{"compound": "TaPt3", "space_group": "Pm-3m", "method": "SevenNet-l3i5 (machine-learned potential)", "bulk modulus [GPa]": 276}
{"compound": "ZnCdSe2", "space_group": "P3m1", "system": "4/4 SL", "method": "DD-RSH-CAM", "calculated band gap [eV]": 2.12, "measured": "ZnCdSe2 (alloy, F-43m): band gap = 2.1 eV (experimental value quoted from Adachi's 2009 compilation)"}
{"compound": "Mg2BiSbO6", "space_group": "R-3", "method": "GGA-PBEsol", "remark": "without LO-TO splitting", "top optical phonon [cm⁻¹]": 637}
{"compound": "Hf2Te3Se", "space_group": "Cm", "method": "r2SCAN+D3(BJ)", "volume [Å³ per atom]": 29.6}